| Formula | Space group | Case | Theory | Result | experimental value |
|---|---|---|---|---|---|
| TlAgHgTe2 | #36 | - | a Pourbaix diagram (r²SCAN+rVV10, with tabulated energies of ions and oxides) | maximum fraction of atoms other than O and H dissolved or released as gas at pH 7 between −0.7 and 0.7 V 60 %; volume ratio of oxygen-containing solid products to the parent phase at its least stable potential between −0.7 and 0.7 V at pH 7 0.0; worst-case Pourbaix instability (pH = 7, E = −0.7 to 0.7 V) 0.37 eV atom⁻¹ | - |
| ThPa8Co6 | R-3 | - | DFT (r2SCAN) | mass density 13.88 g cm⁻³; energy relative to the most stable decomposition products 52 meV/atom; cohesive energy 5.82 eV atom⁻¹; total DOS at the Fermi energy 1.07 per eV per atom | - |
| Li2RuH8 | P1 | - | r²SCAN+rVV10 | magnetization M 0.00 μ_B/atom | - |
| KNaO | #129 | - | DFT (r2SCAN) | mass density 2.68 g cm⁻³; energy relative to the most stable decomposition products 2 meV/atom | - |
| BiSn2Se2I3 | #36 | - | r²SCAN+rVV10 | enthalpy of formation -0.48 eV atom⁻¹ | - |
| lithium orthozirconate | #215 | - | r²SCANh | cell volume per atom 10.2 Å3/atom | - |
| MgSiAsP | #24 | gap: HSE06, wavelength: 589, thickness: 500 | r²SCAN+rVV10 with independent particles and HSE06's gap, where absorption reaches 1 per μm | photon energy at which the absorption coefficient reaches 1 μm⁻¹ 2.70 eV | - |
| NaLu2AuTe4 | R3m | - | DFT (r2SCAN) | magnetization M 0.00 μ_B/atom | - |
| KZnBi2 | #139 | - | r²SCAN+rVV10 | magnetization M 0.00 μ_B/atom | - |
| KFe2F7 | I4/mmm | - | DFT (r2SCAN) | calculated minimum direct energy gap 2.59 eV | - |
| RbCr2O4 | #12 | - | DFT-PBE | magnetization M 0.71 μ_B/atom | - |
| orthorhombic cupric sulfide | - | - | DFT-PBE | cell volume per atom 17.2 Å3/atom | volume = 16.71 Å³/atom (8 K, diffraction) |
| AgMnF4 | #148 | - | DFT-PBE | calculated minimum direct energy gap 1.55 eV | - |
| YCo4B4 | #137 | - | DFT-PBE | mass density 6.99 g cm⁻³; energy relative to the most stable decomposition products 17 meV/atom; cohesive energy 5.98 eV atom⁻¹; total DOS at the Fermi energy 0.67 per eV per atom | - |
| sodium aluminium hydride | #88 | - | hybrid DFT (HSE06) | calculated minimum direct energy gap 5.97 eV; mass density 1.31 g cm⁻³ | density = 1.28 g/cm³ (tetragonal) |
| CsK2TaS4 | #36 | - | hybrid DFT (HSE06) | calculated minimum direct energy gap 3.63 eV | - |
| Y2Hf3Os3Ir2 | #99 | - | DFT-PBE | mass density 15.00 g cm⁻³; cohesive energy 7.40 eV atom⁻¹; total DOS at the Fermi energy 0.38 per eV per atom | - |
| NaCoTi2O6 | #8 | nonmagnetic calculation | r²SCAN+U | mass density 3.64 g cm⁻³ | - |
| Be5(P2O7)F6 | #5 | - | DFT-PBE | magnetization M 0.00 μ_B/atom | - |
| Cs2TlNiO4 | P-1 | - | r²SCAN+U | enthalpy of formation -1.13 eV atom⁻¹ | - |
| Rb2CoS2 | #72 | - | r²SCAN+rVV10 | mass density 3.54 g cm⁻³; energy relative to the most stable decomposition products -48 meV/atom; cohesive energy 3.60 eV atom⁻¹ | - |
| sodium lutetium sulfide | #166 | gap: HSE06, wavelength: 589, thickness: 500 | r²SCAN with independent particles and HSE06's gap, at 589 nm | refractive index at 589 nm (for photon energies below the direct gap) 2.31; birefringence at 589 nm (if below the direct band gap) 0.136 | - |
| La2NiNpO6 | #14 | - | DFT (r2SCAN) | enthalpy of formation -3.10 eV atom⁻¹ | - |
| RbLuW2O8 | #60 | - | hybrid DFT (HSE06) | calculated E_g 5.89 eV | - |